Simulation summary

Crystal & Space group & Case & Functional & Remark & Result & experimental value \\
\hline
In5GaP4As2 & P-4m2 & Sb substituting for P (next to 4 In), 1 in 8 & DFT (r2SCAN) & - & lattice constant a 4.203 Å; lattice constant c 17.90 Å; mean distance from the doped site to its 4 nearest neighbours 2.754 Å; change in volume per atom 2.720 % & - \\
orthorhombic O$_{3}$SnSr & #62 & Lu$_{\mathrm{Sr}}$, 1 in 8 & DFT-LDA & doubtful: it includes the strain energy of another functional's geometry & substitution energy -0.23 eV & - \\
orthorhombic BaIn$_{6}$Mg$_{2}$Sr & #21 & - & DFT-LDA & doubtful: it includes the strain energy of another functional's geometry & energy of mixing from SrMgIn3 and BaMgIn3 in the I-4m2 structure 2.559 meV/atom & - \\
trigonal ordered PtSe$_{1.2}$Te$_{0.8}$ & #164 & Nb$_{\mathrm{Pt}}$ (next to 3 Se and 3 Te), 1 in 20 & TM & - & density of states within about 0.4 eV of the Fermi level 0.377 states/eV per atom & - \\
rhombohedral Ag$_{7}$Cu$_{2}$ & #148 & - & hybrid DFT (HSE06) & doubtful: it includes the strain energy of another functional's geometry & formation energy 0.06 eV/atom & - \\
Cl6 Li1 Rb2 Ti1 & P-3m1 & - & DFT (PBEsol) & - & lowest optical phonon at the zone centre (negative if imaginary) 41.60 cm⁻¹ & - \\
tetragonal N$_{4}$TaZr$_{4}$ & #87 & (0 0 1) surface, 9.2 Å film & r2SCAN+SOC & - & surface energy 1.68 J/m2 & - \\
monoclinic Ba$_{2}$CaSrTe$_{4}$ & #10 & Bi$_{\mathrm{Te}}$ (next to 3 Ba, 2 Ca and 1 Sr), 1 in 16 & r2SCAN+rVV10 & - & substitution energy 2.83 eV & - \\
Sc2SbTe & R3m & neutral Te vacancy, 28-atom cell, from the pure elements & DFT (PBEsol) & - & formation energy 3.75 eV & - \\
Ti2Ni2Al & P4/mbm & (101) surface, 9.6 Å film & DFT (r2SCAN) & - & surface energy 2.27 J/m2 & - \\
BaPd6Ge4 & P-6m2 & Ga substituting for Ge (9-fold site), 1 in 12 & hybrid DFT (HSE06) & - & density of states within about 0.4 eV of the Fermi level 0.327 states/eV per atom & - \\
ZnSnSb2 & I-42d & - & WC & - & elastic constant C44 29.14 GPa; Poisson's ratio (Hill average) 0.295; longitudinal speed of sound in a polycrystal 3.753 km/s; transverse speed of sound in a polycrystal 2.023 km/s; elastic Debye temperature 211.9 K & longitudinal speed of sound = 4.028 km/s (polycrystal, 295 K, ultrasonic pulse echo), transverse speed of sound = 2.302 km/s (polycrystal, 295 K, ultrasonic pulse echo), Debye temperature = 243 K (polycrystal, from elastic constants, from pulse-echo speeds of sound extrapolated to zero porosity) \\